As measured, unstrained CuInS2 (chalcopyrite, I-42d) has a band gap of 1.53 eV (single crystal, 300 K, spectroscopic ellipsometry). With N12-SX, we obtain for chalcopyrite copper indium disulfide (+1% (001) biaxial strain) a calculated E_gap of 1.32 eV.
With DFT-PBEsol, we obtain for PtPdNi₂Si₂ (platinum palladium nickel silicide) (space group P4mm, no. 99) (-0.8% strain applied along the [001] axis) a mean atomic volume of 12.4 Å^3/atom.
Calculations on Si2SO3 (space group C2) with PET-OMAD-S (machine-learned potential) yield a K0 of 27 GPa.
With DFT-PBEsol, we obtain for CuHg2InTe4 (space group Cm) (+3.6% biaxial strain in the (010) plane) (remark: without LO-TO splitting) a top zone-centre optical mode of 157 cm-1.
Calculations on GaB3Sb2As2 (space group Cm) (+1% uniaxial strain along [010]) with DFT-HSE06 yield a calculated lowest direct bandgap of 0.718 eV.
With AM05, we obtain for Cd₇Sn₃ intermetallic (space group C2/m, no. 12) (remark: doubtful: it includes the strain energy of another functional's geometry) a ΔEf of 0.04 eV per atom.
With DFT-r2SCAN, we obtain for Al₇AsSb₆ (space group R3m, no. 160) a lowest zone-center optical phonon frequency (negative if imaginary) of 32.07 cm-1, a Tr(κL)/3 at 300 K of 36.85 W m⁻¹ K⁻¹, a basal-plane (⊥ c) lattice thermal conductivity at T = 300 K of 39.80 W m⁻¹ K⁻¹, a κph ∥ c at 300 K of 30.94 W m⁻¹ K⁻¹ and an isotropic average of the lattice thermal conductivity tensor at 300 K in the absence of isotopic disorder of 38.00 W m⁻¹ K⁻¹.
With DFT-r2SCAN, we obtain for FeCu4S4 (space group I-42m) (+2% uniaxial strain along [001]) a N(E) within ~0.2 eV of EF of 0.331 states/eV per atom, a spin polarization ratio near the Fermi energy of 90.38 %, a maximum local spin moment of 3.281 μB, a strain energy of 1.402 meV atom⁻¹ and a uniaxial stress σ (positive in tension) of 1.314 GPa.